Calculated properties

CoNi4Cu [Cm] / EAM (force field) / B_0: 158 GPa
TiNbSi4 [Pmma] / PET-MAD-S 1.6 (machine-learned potential) / average volume per atom: 14.4 A^3/atom
Ir5CoAl6 [Cmmm] / DFT-r2SCAN (remark: doubtful: it includes the strain energy of another functional's geometry) / formation energy per atom: -0.97 eV per atom
WSiC2 [P63mc], (11-20) surface, 6.2 Å film / PET-MAD-S 1.6 (machine-learned potential) / specific surface energy: 2.28 J m-2
β-Si3N4(0001), 5.8 Å film / HSE06@PBE / IP: 7.08 eV
Ge5Si [P3m1], P substituting for Si, 1 in 4 / DFT-r2SCAN (remark: doubtful) / total magnetic moment per cell: 0.333 Bohr magnetons / largest atomic spin magnetic moment: 0.041 Bohr magnetons
Sn3S2Se4 [C2/m], sheet, 1 layer / SevenNet-0+D3(BJ) (machine-learned potential) / cleavage energy: 0.30 J m-2
In3GaSb4 [P-43m] / PET-MAD-S 1.6 (machine-learned potential) / VRH Poisson's ratio: 0.287 / Vickers hardness H_V from an empirical formula: 3.270 GPa / v_L (polycrystal): 3.598 km s⁻¹ / polycrystalline transverse sound velocity: 1.967 km s⁻¹ / Debye characteristic temperature from elastic data: 202.7 K
Zn5S3Se2 [R3m] / DFT-PBE / unit-cell parameter a: 3.925 Å / unit-cell parameter c: 48.20 Å / calculated density: 4.501 g/cm³ / average nearest-neighbor distance: 2.385 Å / smallest interatomic separation: 2.350 Å
In2SeS [P3m1] / DFT (LDA) (remark: doubtful: the gap is so narrow that the bands may be inverted) / m_e*: 0.06 m₀
InGa3P2As2 [Fmm2] / DFT-PBE / average volume per atom: 23.6 A^3/atom
Hf4Se3S5 [Cm], sheet, 1 layer / PBE+D3(BJ) / average nearest-neighbor distance: 2.571 Å / thickness between the outermost atoms: 3.251 Å / unit-cell parameter a: 7.332 Å / unit-cell parameter b: 12.69 Å
GeSiCSn(11-20) [R3m], 7.4 Å film / WC (remark: doubtful: it includes the strain energy of another functional's geometry) / specific surface energy: 1.25 J m-2
Bi2Te3 [C2/m] / PBE+D3(BJ) / average volume per atom: 34.1 A^3/atom; vs expt.: Bi2Te3 (R-3m): volume = 33.95 Å³/atom (diffraction)
Li2PdO2 [Immm], (010) surface, 7.6 Å film / DFT-PBE / specific surface energy: 0.61 J m-2
Ta2O5 [Pmmn], (010) surface, 13.1 Å film / revTPSS (remark: doubtful: it includes the strain energy of another functional's geometry) / specific surface energy: 0.74 J m-2
hexagonal LaCl3 [P63/m] / DFT-PBEsol / relative permittivity ε_r (electronic contribution, averaged over directions): 3.923 / long-wavelength index of refraction (isotropic average): 1.981 / extraordinary minus ordinary refractive index: 0.090; vs expt.: electronic permittivity = 3.71 (hexagonal, single crystal, in the basal plane, IR reststrahlen reflection fit), refractive index = 1.9 (at 335 nm, at emission peak wavelength)
BiSbAs2O8 [Pm] / DFT-PBEsol / unit-cell parameter a: 4.804 Å / unit-cell parameter b: 7.155 Å / unit-cell parameter c: 5.183 Å / calculated density: 5.722 g/cm³ / average nearest-neighbor distance: 1.766 Å / conventional unit-cell parameter β: 97.50 °
Si2CGe(100) [Pmn21], 6.8 Å film / PET-OMat-S (machine-learned potential) / specific surface energy: 1.10 J m-2
Ta2VC3 [C2/m], Pb on the Ta site (Pb(Ta)), 1 in 10 / DFT (LDA) (remark: doubtful: it includes the strain energy of another functional's geometry) / energy of substitution: 8.66 eV
halite (NaCl) / GW (G0W0 from PBE) / calculated bandgap: 8.06 eV; vs expt.: band gap = 8.72 eV (from Wannier series limit, n=1 and 2 lines, optical exciton series)
Sn6Ge8Si3C3 [Pm] / RPBE (remark: doubtful: it includes the strain energy of another functional's geometry) / formation energy per atom: 0.45 eV per atom
Ce2BiO2(101) [I4/mmm], 7.6 Å film / DFT-PBEsol (remark: doubtful) / density of electronic states g(E) within roughly 0.2 eV on either side of the Fermi level: 2.093 states/eV per atom / DOS spin polarization near E_F: 91.94 %
CrF3 [R-3c], (10-10) surface, 7.1 Å film / DFT-r2SCAN (remark: doubtful: it includes the strain energy of another functional's geometry) / specific surface energy: 1.42 J m-2